Computed values

[GW (G0W0@PBEsol)] wurtzite ZnTe [P6_3mc]: theoretical band-gap energy = 2.25 eV [measured: ZnTe (P63mc): band gap = 2.3 eV (nanostructure, micro-photoluminescence of single nanowires at room temperature)]
[HSE06] WS2, isolated sheet: theoretical band-gap energy = 2.47 eV